[r2SCAN+U] LiWF5 (space group C2/c): mean W spin magnetic moment including the spin polarization it induces = 2 μB
[r2SCAN+rVV10] (ClO2)NbF6 (space group Pmmn): occupation n_4d per Nb atom = 2.2, occupied Nb 4d band centre relative to the VBM = -2.91 eV, occupation n_3p per Cl atom = 2.6, occupied Cl 3p band centre relative to the VBM = -6.44 eV, occupation n_2p per O atom = 4.3, occupied O 2p band centre relative to the VBM = -2.92 eV
[DFT (r2SCAN)] CaGaGe (space group Imm2): minimum Ga–Ge interatomic distance = 2.46 Å, minimum Ca–Ga interatomic distance = 3.06 Å
[r2SCAN+rVV10] PtRbP (space group P-6m2, no. 187): Pt 5d PDOS at EF (states/eV/Pt atom) = 0.72, P 3p PDOS at EF (states/eV/P atom) = 1.25
[DFT (r2SCAN)] Ag6Zr2Sc (space group R-3m, no. 166): nearest-neighbour Ag–Ag distance = 2.72 Å, nearest-neighbour Zr–Zr distance = 2.80 Å, minimum Sc–Zr interatomic distance = 2.96 Å
[DFT (r2SCAN)] Co9TbSi4 (space group I4/mcm, no. 140): Vzz(Si) = -2.07 ×10²¹ V/m², asymmetry parameter η of the Si EFG tensor = 0.73
[r2SCAN shifted to the HSE06 gap] BiInNi2Ti2 (space group I-42d, no. 122): long-wavelength refractive index = 4.91, electronic dielectric constant = 24.1, index of refraction n for 589 nm light = 4.40, Δn (long-wavelength limit) = 0.013, birefringence at 589 nm = 0.114, direct absorption onset at α = 1 μm⁻¹ = 0.88 eV
[DFT (r2SCAN)] Ni19Si12 (space group C2, no. 5): DOS at the Fermi level = 0.50 per eV per atom
[DFT (r2SCAN)] TaPtSi (space group Pnma) (remark: metallic, and in good metals electrons carry most of the heat): B/G = 2.91, longitudinal acoustic velocity = 4.85 km s⁻¹, shear wave velocity = 2.36 km s⁻¹, mean acoustic wave velocity = 2.65 km s⁻¹, Debye characteristic temperature = 319 K, minimal lattice thermal conductivity (k_min) = 0.87 W/(m·K); vs observed: Debye temperature 318 K (polycrystal, calorimetric, low-temperature specific heat)
[DFT (r2SCAN)] AlLi5O4 (space group Pbca, no. 61): elastic tensor component C44 = 64.2 GPa, elastic tensor component C55 = 66.6 GPa, elastic tensor component C66 = 69.3 GPa
[r2SCAN + spin-orbit coupling] VTiNaO5 (space group C2/c, no. 15): spin splitting ΔEVB = 0.00 meV, spin-splitting parameter α of the valence band = 0.00 eV Å, conduction band spin-splitting energy = 0.00 meV, conduction band spin splitting parameter αc = 0.00 eV Å
[DFT (r2SCAN)] Pt2Nb3Ti3 (space group R32, no. 155): volume per atom = 16.5 Å³ per atom
[DFT (r2SCAN)] Al2Cu2Ni2TiHf (space group P-4m2, no. 115): formation enthalpy = -0.50 eV per atom
[hybrid DFT (HSE06)] TlAuI3 (space group C2/m): theoretical band gap Eg = 0.97 eV
[DFT (r2SCAN)] YLiSeS (space group R3m, no. 160): electron effective mass for density of states calculations = 1.2 m_0, effective conduction band density of states (300 K) = 3.5e+19 per cm³, E_CB2 − E_CB1 = 2.48 eV, effective mass of a hole (m*h) = 0.99 m_0, effective hole mass for density of states calculations = 2.7 m_0, VB effective density of states at room temperature = 1.1e+20 per cm³
[hybrid DFT (HSE06)] Y9C4OI8 (space group Pmmn, no. 59): theoretical band gap Eg = 0.00 eV
[DFT (r2SCAN)] Sn3Au4MgLa2 (space group P-4m2, no. 115): formation enthalpy = -0.73 eV per atom
[DFT (r2SCAN)] Ga3Cu2Hf2 (space group Cmcm, no. 63): DOS at the Fermi level = 0.22 per eV per atom
[DFT (r2SCAN)] Li6UO6 (space group R-3m): occupation n_6d per U atom = 1.8, occupied U 6d band centre relative to the VBM = -3.05 eV, occupation n_5f per U atom = 2.5, occupied U 5f band centre relative to the VBM = -1.68 eV, occupation n_2p per O atom = 5.0, occupied O 2p band centre relative to the VBM = -1.80 eV
[r2SCAN shifted to the HSE06 gap] MgCl2O8 (space group P2_1/c, no. 14): index of refraction for 589 nm light polarized perpendicular to the bc-plane = 1.59, n (E ∥ b, λ = 589 nm) = 1.59, nc(589 nm) = 1.61
[DFT (r2SCAN)] Au2CaSrBa (space group C2/m, no. 12): occupation n_5p per Ba atom = 6.0, occupied Ba 5p band center relative to the Fermi level = -14.43 eV, occupation n_5d per Au atom = 9.9, occupied Au 5d band center relative to the Fermi level = -4.86 eV
[r2SCAN+rVV10 shifted to the HSE06 gap] Sr3SbAs (space group Pmmn): long-wavelength refractive index = 2.82, electronic dielectric constant = 7.97, index of refraction n for 589 nm light = 3.77, Δn (long-wavelength limit) = 0.113, birefringence at 589 nm = 0.824, direct absorption onset at α = 1 μm⁻¹ = 1.57 eV
[r2SCAN+rVV10] U3SrCs2Se8 (space group R3m, no. 160): energy above the convex hull = 41 meV atom⁻¹, energy of cohesion = 4.74 eV per atom, density ρ = 5.10 g cm⁻³, heat of formation with spin-orbit effects included = -1.661 eV per atom
[DFT (r2SCAN)] ZnCo3Mg2 (space group R-3m, no. 166): magnetization = 0.59 T, Fermi-level spin polarization = -37 %
[r2SCAN+rVV10 shifted to the HSE06 gap] TeS2 (space group C2): long-wavelength refractive index = 2.97, electronic dielectric constant = 8.80, index of refraction n for 589 nm light = 3.52, Δn (long-wavelength limit) = 0.753, birefringence at 589 nm = 0.992, direct absorption onset at α = 1 μm⁻¹ = 2.23 eV
[DFT (r2SCAN)] YbAuSn (space group Imm2): shear modulus = 37.3 GPa, Young modulus = 95.5 GPa, Poisson ratio = 0.28, density ρ = 11.6 g cm⁻³, bulk modulus (K) = 67.2 GPa, universal anisotropy factor AU = 0.31
[DFT (r2SCAN)] ThRb2Si3O9 (space group P6_3/m, no. 176): occupation n_4p per Rb atom = 6.0, occupied Rb 4p band centre relative to the VBM = -8.85 eV, occupation n_6d per Th atom = 1.4, occupied Th 6d band centre relative to the VBM = -2.72 eV, occupation n_5f per Th atom = 0.6, occupied Th 5f band centre relative to the VBM = -1.59 eV
[hybrid DFT (HSE06)] Na2CoU2(C2O4)6·4H2O (space group P-1, no. 2): largest magnitude of the magnetisation integrated over one Co-centred atomic sphere = 2.66 μB, largest magnitude of the magnetisation integrated over one U-centred atomic sphere = 1.75 μB
[DFT (r2SCAN)] BaYON (space group Pca21): B/G = 3.68, longitudinal acoustic velocity = 4.40 km s⁻¹, shear wave velocity = 1.97 km s⁻¹, mean acoustic wave velocity = 2.22 km s⁻¹, Debye characteristic temperature = 239 K, minimal lattice thermal conductivity (k_min) = 0.61 W/(m·K)
[r2SCAN+rVV10] AuS2O6F2 (space group P-1, no. 2): B0 = 16 GPa
[DFT (r2SCAN)] MoP2 (space group Cmc2_1, no. 36): ⟨V_Bader⟩(Mo) = 13.2 Å3, ⟨V_Bader⟩(P) = 15.5 Å3
[r2SCAN+rVV10] C12H13N3O4S (space group P-1, no. 2): minimum C–S interatomic distance = 1.67 Å